Calculated properties

PBE predicts that Ga4N2PAs [No. 156] has a cell length a of 3.597 Å, a unit cell dimension c of 11.92 Å, a theoretical density of 5.133 g/cm^3, a mean nearest-neighbour distance of 2.129 Å, a shortest center-to-vertex distance in the N coordination polyhedron of 1.971 Å and a maximum distance from N to its first-shell neighbors of 2.144 Å.

PBE gives TmNiSn4 [No. 65] a cell length a of 4.398 Å, a unit-cell parameter b of 28.42 Å and a unit cell dimension c of 4.477 Å.

PBE+U predicts that antiferrodistortive europium titanate has a cell length a of 5.547 Å and a unit cell dimension c of 7.921 Å. Measurements on it find a = 5.519, c = 7.816 Å (tetragonal perovskite, 100 K, high-resolution powder x-ray diffraction).

PBE predicts that HfZr4TiN6 [No. 8] (-2.4% (100) biaxial strain) has a cell length a of 12.37 Å, a unit-cell parameter b of 3.078 Å, a unit cell dimension c of 7.515 Å, a theoretical density of 8.220 g/cm^3, a mean nearest-neighbour distance of 2.200 Å and a shortest center-to-vertex distance in the Zr coordination polyhedron of 2.205 Å.

PBEsol gives tantalum pentoxide [No. 59] (+1.5% (001) biaxial strain) a cell length a of 3.896 Å, a unit-cell parameter b of 13.19 Å, a unit cell dimension c of 3.854 Å, a theoretical density of 7.412 g/cm^3, a mean nearest-neighbour distance of 1.951 Å and a shortest center-to-vertex distance in the Ta coordination polyhedron of 1.925 Å. When unstrained Ta2O5 (rhombic) is measured, the density is 8.2 g/cm³.

PBEsol predicts that Ge3Si [P3m1] (+2.4% uniaxial strain along [11-20]) has a cell length a of 3.963 Å, a unit cell dimension c of 19.53 Å, a theoretical density of 4.543 g/cm^3, a mean nearest-neighbour distance of 2.427 Å, a shortest center-to-vertex distance in the Ge coordination polyhedron of 2.420 Å and a maximum distance from Ge to its first-shell neighbors of 2.475 Å.

PBEsol gives TaVS5 [No. 107] (at 4.5 GPa) a cell length a of 6.252 Å, a unit cell dimension c of 10.12 Å, a theoretical density of 3.292 g/cm^3, a mean nearest-neighbour distance of 2.159 Å, a shortest center-to-vertex distance in the V coordination polyhedron of 2.087 Å and a maximum distance from V to its first-shell neighbors of 2.187 Å.

PBEsol predicts that Hg2SSe [P1] has a cell length a of 4.251 Å, a unit-cell parameter b of 7.375 Å, a unit cell dimension c of 8.145 Å, a theoretical density of 7.807 g/cm^3 and a mean nearest-neighbour distance of 2.580 Å.